Simulation summary

| formula | symmetry | system | functional | remark | result | expt. |
|---|---|---|---|---|---|---|
| cesium cadmium phosphide (CsCdP) | P6_3/mmc, hexagonal | - | vdW-DF3-opt1 | - | elastic modulus C33 44.28 GPa; elastic modulus C44 14.67 GPa; ν (Hill average) 0.242; longitudinal sound velocity vl (polycrystalline) 3.510 km s⁻¹; shear sound speed (polycrystalline) 2.049 km s⁻¹; ΘD (elastic) 213.8 K | - |
| barium iron tantalate | Fm-3m, cubic | - | HSE06 | not the ground state | calculated band gap 2.89 eV | - |
| Cd6TeS5 | Cm, monoclinic | - | B1WC | - | calculated min. direct gap 1.530 eV | - |
| IrZnCuGa intermetallic | F-43m, cubic | - | HSE06 | - | lowest optical-branch frequency at the BZ center (negative for an imaginary mode) 115.6 cm-1 | - |
| MgZrIrTl intermetallic | F-43m, cubic | - | PBEsol | - | lowest optical-branch frequency at the BZ center (negative for an imaginary mode) 117.7 cm-1; birefringence Δn (ne − no) 0.000 | - |
| HfRh | P21/m | - | MS0 | - | cell volume per atom 17.2 Å^3/atom | HfRh (Pm-3m): volume = 16.80 Å³/atom (diffraction) |
| silver arsenide (AgAs3) | R-3m, rhombohedral | - | r²SCAN | - | D_calc 7.030 g/cc; mean nearest-neighbour distance 2.683 Å; lattice parameter a 3.731 Å; lattice constant c 19.55 Å; avg. NN distance at the As site (6 neighbors) 2.689 Å | - |
| barium silver germanide (BaAgGe3) | I4mm, tetragonal | - | LDA | - | N(E) within ~0.2 eV of EF 0.230 states/eV per atom | - |
| L12 TiPd3 | Pm-3m | -1.5% uniaxial strain along [111] | MEAM (force field) | - | lowest optical-branch frequency at the BZ center (negative for an imaginary mode) 132.7 cm-1 | - |
| AuCu3Zn4 intermetallic | P4/mmm, tetragonal | - | PET-OMat-S (machine-learned potential) | - | polycrystalline shear modulus in the Voigt-Reuss-Hill approximation 27.34 GPa; Young's modulus (Voigt–Reuss–Hill average) 75.81 GPa; elastic modulus C11 144.8 GPa; elastic modulus C12 81.11 GPa; elastic modulus C13 108.4 GPa; elastic modulus C33 116.8 GPa | - |
| RbNaCa2AsSb | P4mm | - | r²SCAN | - | cell volume per atom 35.7 Å^3/atom | - |
| Zn3Al intermetallic | Cmmm, orthorhombic | - | PBEsol | - | room-temperature resistivity 4.7 uOhm cm | - |
| AuAgCu2 | P4/mmm | - | PET-OMAD-S (machine-learned potential) | - | lowest optical-branch frequency at the BZ center (negative for an imaginary mode) 101.1 cm-1 | - |
| KNaNb2O6 | R3m | - | r²SCAN | - | average electronic part of the relative permittivity 4.827; directionally averaged long-wavelength refractive index 2.197; birefringence Δn (ne − no) -0.094 | KNaNb2O6 (alloy, Amm2): electronic permittivity = 4.8 (99% dense, 295 K, oscillator fit to infrared reflectivity and THz spectra); Na0.5K0.5NbO3 (alloy, Amm2): refractive index = 2.247 (film, at 670 nm, in the basal plane, 298 K, waveguide refractometry) |
| CrIn2SbO8 | Cmmm | on the lattice of MoIn2SbO8 | r²SCAN | without LO-TO splitting | top zone-centre optical mode 728 cm-1 | - |
| Au2Ge2BiSb | Pm | - | r²SCAN | - | N(E) within ~0.2 eV of EF 0.429 states/eV per atom | - |